Compound; Space group; System; Theory; Remark; Result; measured
BaPbHfZrO6; Pmmm; -; PBE0; doubtful: it includes the strain energy of another functional's geometry; ΔE_mix vs. P4/mmm BaPbHf2O6 and P4/mmm BaPbZr2O6 0.198 meV per atom; -
BiSbSeTe2; R3m; -; HSE06 hybrid DFT; -; calculated energy band gap 0.5 eV; -
CoNiSi2; Pmm2; V_Ni^0 defect, 32-atom cell; DFT (PBEsol); -; "average outward relaxation of the first-neighbor shell around the defect -0.039 Å; max. displacement of host atoms 0.051 Å"; -
SnGeSb2Te5; Cm; (010) surface, 6.1 Å film; HSE06 hybrid DFT; -; calculated minimum vertical band gap 0.896 eV; -
ordered Ta0.5Nb0.5Al3; C2/m; Zn_Al defect (next to 8 Al, 2 Nb and 2 Ta), 1 in 18; DFT (PBEsol); -; DOS near E_F (about ±0.4 eV) 0.204 states/eV per atom; -
copper vanadium selenide (Cu3VSe4); P-43m; Se_i^0 defect, 32-atom cell, from the pure elements; DFT (PBEsol); -; defect formation enthalpy ΔH_f 2.0 eV; -
InGaO3; R32; Mo substituting for In, 1 in 8; DFT (PBEsol); -; substitution energy E_sub 0.9 eV; -
orthorhombic palladium monosilicide; -; (010) surface, 6.9 Å film; PET-OMAD-S (machine-learned potential); -; surface energy σ 1.5 J/m2; -
Nb3TiO8; Cmmm; (010) surface, 10.4 Å film; r2SCAN meta-GGA; -; DOS near E_F (about ±0.2 eV) 0.550 states/eV per atom; -
neodymium aluminate (NdAlO3); R-3c; -; MACE-MPA-0 (machine-learned potential); -; volume per atom 11 Å³ per atom; volume 10.69 Å³/atom (diffraction)
CdI2-type magnesium iodide; -; 2D slab, 1 layer; DFT-LDA; -; ionization potential (IP) 6.5 eV; -
tetradymite-type Sb2SeTe2; R-3m; P substituting for Se, under -0.8% of biaxial strain in the (0001) plane (on the ordered crystal's own axes), 1 in 7; PBE+D3(BJ); -; "a 4.153 Å; unit cell dimension c 29.33 Å; mean distance between the dopant and its 6 nearest neighbours 2.849 Å; volume change per atom -0.724 %"; -
wurtzite zinc sulfide; -; (10-10) surface, 13.1 Å film; HSE06@PBE; -; calculated energy band gap 3.5 eV; bulk ZnS (2H, P63mc): band gap 3.91 eV (2 K, gap at Gamma)
ordered Sc0.5Ga0.5N; P3m1; -; HSE06 hybrid DFT; -; calculated energy band gap 3.5 eV; -
In3Ga2P3As2; Cm; As_In^0 defect (next to 1 As and 3 P), 30-atom cell; DFT (PBE); -; "average outward relaxation of the first-neighbor shell around the defect -0.011 Å; max. displacement of host atoms 0.078 Å"; -
CsBrF; I4/mmm; (110) surface, 9.1 Å film; DFT (PBEsol); -; surface energy σ 0.1 J/m2; -
ordered GeS0.5Se0.5; P21/m; 2D slab, 2 layers; DFT-LDA; -; directional harmonic mean hole mass ⟨1/m_h*⟩⁻¹ 0.170 m_e; -
ilmenite-type magnesium titanate; -; P_O defect, 8.33% P; WC; -; calculated energy separation between the highest filled and lowest empty states 0.562 eV; -
TiGeSi; C2/c; (001) surface, 10.8 Å film; MACE-MPA-0 (machine-learned potential); -; surface energy σ 1.5 J/m2; -
Cd2Hg3ZnTe6; P3m1; -; DFT-LDA; -; calculated energy separation between the highest filled and lowest empty states 0.000 eV; -
TiO2; Pnma; -; Buckingham (force field); -; volume per atom 17 Å³ per atom; TiO2 (P42/mnm): volume 10.39 Å³/atom (diffraction)
beta′-CuZn; -; Hf_Zn defect, 1 in 16; WC; -; DOS near E_F (about ±0.4 eV) 0.334 states/eV per atom; -
AlIn2Ga3P6; Cm; -; DFT (PBEsol); -; calculated energy band gap 0.5 eV; -
nickel subsulfide (Ni3S2); -; film with its surfaces parallel to the (10-11) planes, about 12 Å thick, with Mg for the outermost Ni; DFT (PBE); -; DOS near E_F (about ±0.2 eV) 0.596 states/eV per atom; -
Si4CGe3; Cm; (010) surface, 3.7 Å film; DFT (PBEsol); -; calculated energy band gap 0.7 eV; -
Pt2Ni3Cu; P2/m; -; EAM (force field); without LO-TO splitting; highest phonon wavenumber at q = 0 (without LO–TO splitting) 274 cm-1; -
Ga3AsP2O12; C2; -; r2SCAN meta-GGA; -; calculated energy band gap 4.7 eV; -
GeBi2Te4; R-3m; 2D slab, 1 layer; DFT-LDA; -; calculated minimum vertical band gap 1.067 eV; bulk GeBi2Te4 (R-3m): band gap 0.18 eV
In2NAs; P3m1; (11-20) surface, 7.7 Å film; AM05; -; electron affinity (EA) 4.3 eV; -
Sn2PtS3Se3; Cm; V_Se^0 defect (site 1 of 3), 36-atom cell; r2SCAN+rVV10; -; "average outward relaxation of the first-neighbor shell around the defect 0.104 Å; max. displacement of host atoms 0.371 Å"; -
CdTeMoO6; P-421m; 2D slab, 1 layer; r2SCAN+D3(BJ)-ATM; -; ionization potential (IP) 8.3 eV; -
Ca3GaAl2Sb; Imm2; (100) surface, 8.6 Å film; DFT (PBE); -; surface energy σ 0.7 J/m2; -